DFT results

SnGe2O6 (P4_2/mnm) was studied in r2SCAN, where its formation enthalpy equals -1.80 eV atom⁻¹.
Within r2SCAN, the Y-Sc-Al compound YScAl (Cmcm) is found to have a shear modulus of 41 GPa and a tensile modulus of 101 GPa.
RuZn15Sn16Sb32 (ruthenium zinc tin antimonide) (P-4) was studied in PBEsol, where its magnetization M equals 0.00 μ_B/atom.
Within r2SCANh, BiCu16B15Se32 (I-4) is found to have a magnetization M of 0.00 μ_B/atom.
the Ac-Pt-In compound AcPt2In (P6_3/mmc) was studied in r2SCAN, where its shear modulus equals 34 GPa and its tensile modulus equals 91 GPa.
Within r2SCAN, a (101)-oriented surface of Zn3Mo2O9 (zinc molybdenum oxide) (P2_1/m) is found to have an E_vac − E_VBM of 6.92 eV.
CoNbO4 (cobalt niobium oxide) (C2/m) was studied in r2SCAN, where its crystallographic density D_x equals 5.10 g/cc, its energy above the lowest-energy combination of other phases equals 38 meV per atom and its cohesive energy per atom equals 5.95 eV atom⁻¹.
Ba3AlAs3 (barium aluminum arsenide) (Cmce) was studied in HSE06, where its theoretical E_g^dir equals 1.30 eV.
Within the study of doping limits (r2SCAN+rVV10, against HSE06's band edges), Hg2CdSe2S (Cmc2_1) is found to have an E_C − E_F at the n-type doping limit of -0.77 eV and a p-type doping limit above the VBM of 0.03 eV.
LiNiSbO4 (Imma) was studied in r2SCAN+U, where its crystallographic density D_x equals 5.33 g/cc and its energy above the lowest-energy combination of other phases equals 6 meV per atom.
ScInIrO6 (scandium indium iridium oxide) (P321) was studied in r2SCAN, where its K_0 equals 168 GPa.
BiSe2 (bismuth selenide) (C2/m) was studied in optB86b-vdW, where its formation enthalpy equals -0.30 eV atom⁻¹.
Within the study of doping limits (r2SCAN, against HSE06's band edges), diaspore (AlO(OH)) (Pnma) is found to have an E_C − E_F at the n-type doping limit of 3.52 eV and a p-type doping limit above the VBM of 1.00 eV.
Within RPA, on RPBE's structures, a (10-14)-oriented surface of TiMoC2 (titanium molybdenum carbide) (R-3m) (sites: 1) is found to have an adsorption energy ΔE_ads of N at the random-phase approximation (RPA) level of 0.05 eV.
Cd3SiO5 (P4/nmm) was studied in G0W0 from r2SCAN, where its theoretical QP gap at the G0W0 level equals 2.90 eV.
BN (F-43m) was studied in G0W0 from r2SCAN, where its theoretical direct–fundamental quasiparticle gap difference (G₀W₀, electron–hole interaction neglected) equals 5.02 eV.
Within r2SCAN, the (0001) surface of Ba5Nb4O15 (P-3m1) is found to have a semilocal electron affinity χ = E_vac − E_C of 1.90 eV and an ionization potential (semilocal DFT) of 5.20 eV.
LiBiP4O12 (C2/c) was studied in HSE06, where its formation enthalpy equals -2.19 eV atom⁻¹.
TiSn2O4 (titanium tin oxide) (P4_2/mbc) was studied in HSE06 (on a learned potential's structures, which DFT didn't relax again where its forces were small, with any size correction from that potential's own relaxations, and in HSE06's lattice) (remark: here with no correction for the supercell's size), where its E_m (Cu_i, lowest-barrier path, HSE06) equals 0.64 eV.
Within r2SCAN, Hf2Se (hafnium selenide) (P6_3/mmc) is found to have a magnetization M of 0.00 μ_B/atom.
Within r2SCAN, the Nd-Zr-Ir compound NdZrIr (P4/nmm) is found to have a K_0 of 103 GPa.
Within r2SCAN, Ba3Ca2Si2N6 (C2/c) is found to have a crystallographic density D_x of 4.69 g/cc, an energy above the lowest-energy combination of other phases of -35 meV per atom and a cohesive energy per atom of 4.94 eV atom⁻¹.
Ca replacing Al (Ca_Al) in AgCd2AlTe4 (silver cadmium aluminum telluride) (I-42m) was studied in the study of a defect (r2SCAN+rVV10, against HSE06's band edges), where its mid-gap defect formation energy in the most favourable chemical-potential limit equals 1.29 eV.
a Ti7Mo(CO3)16(01-1) slab (P-1) was studied in r2SCAN, where its specific surface energy equals 0.79 J m⁻².
Within r2SCAN, LiTa2N3 (P63/mcm) is found to have a magnetization M of 0.00 μ_B/atom.
Within r2SCAN, a (001)-oriented surface of K2NpO4 (potassium neptunium oxide) (I4/mmm) is found to have a ΔE_H* (anion site) of -0.03 eV.
Within r2SCAN+rVV10, CuSc5Se4 (copper scandium selenide) (I4/m) is found to have a crystallographic density D_x of 5.04 g/cc, an energy above the lowest-energy combination of other phases of 30 meV per atom, a cohesive energy per atom of 5.12 eV atom⁻¹ and a DOS at the Fermi level of 0.30 per eV per atom.
the Hf-Nb-Ga compound Hf3Nb2Ga3 (P6_3/mcm) was studied in r2SCAN, where its average volume per atom equals 18.3 Å³ per atom. Measurements on it find a volume of 18.30 Å³/atom (diffraction).
Within r2SCAN, CaZr27Ti26C54 (P-1) is found to have a theoretical bandgap energy of 0.00 eV.
KLaSiS4 (P21) was studied in HSE06, where its average volume per atom equals 26.8 Å³ per atom.
Within r2SCAN, Ni2HfSi (nickel hafnium silicide) (Pnma) is found to have a formation enthalpy of -0.77 eV atom⁻¹.
Interstitial Br (Br_i) in ordered Mg0.5Cd0.5O (R-3m) was studied in r2SCAN (remark: with one O atom pushed out of its site, with the framework broken), where its binding energy of a single interstitial Br atom equals -6.77 eV.